Simulation summary

- ordered BaHf0.5Zr0.5O3 (space group Fm-3m, cubic), +3% strain applied along the [110] axis: HSE06@PBE computed band gap 4.93 eV
- SnCdO2 (space group P4mm, tetragonal): DFT (LDA) (remark: doubtful: it relaxed to a cell whose proportions differ from the given one's by over 8%) heat of formation -1.29 eV/atom
- ordered InTe0.5S0.5 (space group R-3m, rhombohedral), at p = 1.5 GPa: DFT (PBE) lattice parameter a 4.211 Å, lattice parameter c 20.42 Å, theoretical density 6.184 g/cm^3, mean nearest-neighbour (NN) spacing 2.920 Å, shortest Te–neighbor distance in the first coordination shell 3.074 Å, longest center-to-vertex distance in the Te coordination polyhedron 3.074 Å
- PbSiCl6 (space group P312, trigonal), shear strain of +1.5% between the [11-20] and [0001] directions: PBE+D3(BJ) computed band gap 3.37 eV
- MnFePtNi9 (space group Amm2, orthorhombic), +3% strain applied along the [100] axis: PET-OMat-S (machine-learned potential) cell volume per atom 11.6 Å³ per atom
- AgTa2Sb3 (space group P-4m2): DFT (PBEsol) C33 256.4 GPa, C44 74.96 GPa
- Li6ZnO4 (space group P4_2/nmc, tetragonal), +1% (001) biaxial strain: DFT (PBE) cell volume per atom 9.3 Å³ per atom
- RuCoNi2Al4 (space group R-3m, rhombohedral): PET-OMat-S (machine-learned potential) cell volume per atom 12.3 Å³ per atom
- CoNiSi4 (space group C2/m, monoclinic): DFT (PBEsol) DOS within ~0.4 eV of E_F 0.181 states/eV per atom
- NbAs (space group Fm-3m, cubic): DFT (PBEsol) heat of formation -0.28 eV/atom
- GeSb2SeTe3 (space group R3m, rhombohedral): DFT (r2SCAN) (remark: doubtful: it includes the strain energy of another functional's geometry) heat of formation 0.04 eV/atom
- LiAg3O2 (space group Ibam, orthorhombic), shear strain of +3.38% between the [010] and [001] directions: DFT (PBE) reciprocal of the direction-averaged inverse hole effective mass 0.522 m0
- Sr3Hf2SnO9 (space group P4/mmm, tetragonal), at p = 5 GPa: DFT (r2SCAN) reciprocal of the direction-averaged inverse hole effective mass 1.298 m0
- TaNBr (space group P3m1, trigonal), at p = 3 GPa: DFT (LDA) DOS within ~0.4 eV of E_F 0.407 states/eV per atom
- TiNb3CN3 (space group P4/mmm, tetragonal): PET-OMat-S (machine-learned potential) cell volume per atom 10.8 Å³ per atom
- GaAlO3 (space group R-3c, rhombohedral): DFT (r2SCAN) computed direct gap E_g,dir 3.724 eV; vs expt.: GaAlO3 (alloy, R-3c): band gap 6.45 eV (film, XPS energy-loss onset)
- CuInTe2 (space group C2/m, monoclinic), +1% (100) biaxial strain: LDA (VWN) computed band gap 0.00 eV; vs expt.: unstrained CuInTe2 (I-42d): band gap 0.95 eV
- ordered Cd0.5Zn0.5Te (space group P3m1, trigonal), (0001) plane strained biaxially by +3%, remaining dimensions unchanged: DFT (PBEsol) (remark: without LO-TO splitting) highest-frequency Γ mode without LO–TO splitting 164 cm⁻¹
- LiEu2Si3 (space group C2/m, monoclinic): PBE+U maximum site-projected spin moment 6.730 μB
- AgSbSn2O6 (space group R3, rhombohedral): CHGNet 0.3.0 (machine-learned potential) compression modulus 76 GPa
- SrTiO3 (space group P4mm): CHGNet 0.3.0 (machine-learned potential) lowest optical phonon frequency at Γ (imaginary shown as negative) 90.68 cm⁻¹
- Pt3Ag (space group Pm-3m, cubic): DFT (LDA) cell volume per atom 15.0 Å³ per atom; vs expt.: volume 14.83 Å³/atom (diffraction)
- Sb2AsPO10 (space group C2), +0.75% uniaxial strain along [001]: DFT (PBE) E_strain 0.398 meV/atom, uniaxial tensile stress (negative in compression) 1.624 GPa
- NbMoN2 (space group P-3m1): MACE-MPA-0 (machine-learned potential) C44 157.6 GPa
- ordered Hf0.5Zr0.5O2 (space group P2_1/m, monoclinic), (001) plane strained biaxially by +2%, remaining dimensions unchanged: DFT (PBEsol) electron effective mass m* 0.85 m0
- Li3Ag3SbAs (space group P3m1): MACE-MPA-0 (machine-learned potential) lowest optical phonon frequency at Γ (imaginary shown as negative) 31.61 cm⁻¹
- BaPd2Sb2 (space group P4/mmm, tetragonal): PET-OMat-S (machine-learned potential) (remark: without LO-TO splitting) highest-frequency Γ mode without LO–TO splitting 174 cm⁻¹
- In4NPAs2 (space group R3m, rhombohedral): PET-MAD-S 1.6 (machine-learned potential) lowest optical phonon frequency at Γ (imaginary shown as negative) 35.20 cm⁻¹
- Pb3Si5Ge8 (space group Pmm2, orthorhombic): DFT (r2SCAN) DOS within ~0.4 eV of E_F 0.106 states/eV per atom
- SnSiCO6 (space group P2, monoclinic): HSE06@PBE computed direct gap E_g,dir 4.407 eV
- PbO (space group Pmn2_1, orthorhombic), (010) plane strained biaxially by +1.6%, remaining dimensions unchanged: rev-vdW-DF2 (remark: without LO-TO splitting) highest-frequency Γ mode without LO–TO splitting 414 cm⁻¹
- ordered MgS0.5Se0.5 (space group P-4m2, tetragonal), -1.6% strain applied along the [001] axis: DFT (PBEsol) lattice parameter a 4.126 Å, lattice parameter c 5.690 Å, theoretical density 2.737 g/cm^3, mean nearest-neighbour (NN) spacing 2.484 Å, shortest Se–neighbor distance in the first coordination shell 2.551 Å, longest center-to-vertex distance in the Se coordination polyhedron 2.551 Å